(110)-oriented NbRh₂Al₃ surface (No. 123), slab thickness = 4.2 Å
functional: DFT (PBEsol)
density of states within about 0.2 eV of the Fermi energy: 0.440 states/eV per atom

Ti₆RuCo₃Cu₂ (No. 99)
functional: r2SCAN meta-GGA
remark: doubtful
density of states within about 0.4 eV of the Fermi energy: 0.724 states/eV per atom
degree of spin polarisation around E_F: 22.38 %
maximum spin magnetic moment on a single atom: 1.509 μB

Ru₂NiCuAl₄ (No. 47)
functional: r2SCAN meta-GGA
average volume per atom: 13 A^3/atom

(100)-oriented RbMoPO₅Cl surface (No. 129), slab thickness = 6.5 Å
functional: HSE06 hybrid DFT
calculated band gap: 3.1 eV

(10-10)-oriented V₂W surface (No. 164), slab thickness = 11.0 Å
functional: r2SCAN meta-GGA
mean nearest-neighbor separation: 2.488 Å
geometric slab thickness excluding atomic radii: 9.472 Å
shortest interatomic contact: 2.363 Å

Ca₂ScPd₄Ge₃ (No. 115)
functional: DFT (PBEsol)
density of states within about 0.4 eV of the Fermi energy: 0.580 states/eV per atom

ReSTe (No. 119), cobalt at the rhenium position, substitution level 1/8
functional: DFT (PBEsol)
calculated HOMO-LUMO gap: 0.000 eV

Hf₃TiSe₈, neutral selenium vacancy (site 4 of 4) in a sheet, supercell size: 36 atoms, reference: pure elements
functional: HSE06 hybrid DFT
remark: doubtful: it includes the strain energy of another functional's geometry
energy of formation: 3.4 eV

(110)-oriented IrBi₂ surface (No. 12), slab thickness = 7.8 Å
functional: vdW-DF
vacuum work function: 4.3 eV

(100)-oriented Cu₂InAlS₂Se₂ surface (No. 5), slab thickness = 5.5 Å
functional: DFT-LDA
remark: doubtful: it includes the strain energy of another functional's geometry
surface energy σ: 0.9 J m-2

Sc₂BiTe (No. 160), neutral bismuth antisite on the scandium site (site 2 of 2), cell size N_atoms = 28
functional: HSE06 hybrid DFT
density of states within about 0.4 eV of the Fermi energy: 0.498 states/eV per atom

SiSn (Pnnm), (001) surface, 10.6 Å film, hydrogen-capped
functional: DFT (PBEsol)
electron affinity: 3.5 eV

Sr₄MgZnSb₄ (No. 8)
functional: HSE06 hybrid DFT
calculated band gap: 1.1 eV

CoAsO₄ (No. 30), zinc at the cobalt position, substitution level 1/4
functional: DD-RSH-CAM
calculated max. energy gap near E_F: 2.781 eV
calculated HOMO-LUMO gap: 1.320 eV
net spin magnetic moment per cell: 1 μB
maximum spin magnetic moment on a single atom: 0.431 μB

TiS2I2, Cl substituting for S (site 1 of 2) in a sheet, 1 in 12
functional: HSE12
net spin magnetic moment per cell: 1 μB

MnRuCoGa (No. 216), neutral ruthenium antisite on the cobalt site, cell size N_atoms = 32
functional: r²SCAN+rVV10
remark: doubtful
density of states within about 0.4 eV of the Fermi energy: 0.744 states/eV per atom
degree of spin polarisation around E_F: 54.35 %
net spin magnetic moment per cell: 25.08 μB
maximum spin magnetic moment on a single atom: 3.061 μB

Ti3Cr2Si3 (P63/mcm)
functional: DFT-LDA
remark: doubtful: the average over energy may be far from the value at the Fermi level itself, and can even change the other way
density of states within about 0.4 eV of the Fermi energy: 0.805 states/eV per atom

(100)-oriented SrZnAsF surface (No. 129), slab thickness = 6.1 Å
functional: r2SCAN meta-GGA
electron affinity: 2.8 eV

HfCo₆Ge₄Si₂ (No. 149), zinc at the germanium position (site 1 of 3), substitution level 1/12
functional: OFR2
remark: doubtful: it includes the strain energy of another functional's geometry
substitution energy: 0.3 eV

(311)-oriented Cr surface (No. 229), slab thickness = 6.4 Å
functional: HSE12s
remark: doubtful: it includes the strain energy of another functional's geometry
surface energy σ: 4.2 J m-2
observed: Cr (bcc, Im-3m): mean surface energy 2.2 J/m²

HfMoFe₄ (No. 216), neutral molybdenum antisite on the hafnium site, supercell size: 24 atoms, reference: pure elements
functional: MS0
remark: doubtful
energy of formation: 0.7 eV

MgCu₄Bi (No. 216), cadmium at the bismuth position, substitution level 1/4
functional: DFT (PBEsol)
density of states within about 0.4 eV of the Fermi energy: 0.239 states/eV per atom

InAlPSb (No. 156), bismuth at the antimony position (next to 1 Al and 3 In), substitution level 1/18
functional: SCAN+rVV10
remark: doubtful: it includes the strain energy of another functional's geometry
substitution energy: 0.5 eV

CoAlCl₆ (No. 5), two-dimensional crystal, 1L
functional: rVV10
ionization potential (IP): 7.1 eV

Ag₆InAl (No. 148), cadmium at the indium position, substitution level 1/4
functional: HISS
density of states within about 0.4 eV of the Fermi energy: 0.235 states/eV per atom

Ni3Ti-type TiPt₃, zinc at the platinum position (site 2 of 2), substitution level 1/24
functional: HSE06 hybrid DFT
remark: doubtful: it includes the strain energy of another functional's geometry
substitution energy: 0.6 eV

(010)-oriented PbSn₅Se₆ surface (No. 12), slab thickness = 19.0 Å
functional: HSE06 hybrid DFT
ionization potential (IP): 4.5 eV

LaVO4 (P21/c), Ce substituting for La, 1 in 4
functional: DFT (PBEsol)
calculated max. energy gap near E_F: 3.237 eV
calculated HOMO-LUMO gap: 0.137 eV
observed: undoped LaVO4 (monoclinic monazite, P21/c): band gap 3.4 eV (powder, 300 K, diffuse reflectance)

YbPb (P4/mmm), (101) surface, 13.8 Å film
functional: r²SCAN+D3(BJ)
vacuum work function: 3.5 eV

Pd₃AgCu₂ (No. 164)
functional: PET-OMAD-S (machine-learned potential)
bulk modulus: 164 GPa

IrPtPd₄Ge₈ (No. 2)
functional: PET-OMat-S (machine-learned potential)
ΔE_f: -0.3 eV/atom

ScZrGe (P4/nmm), (001) surface, 7.5 Å film
functional: rev-vdW-DF2
density of states within about 0.2 eV of the Fermi energy: 0.642 states/eV per atom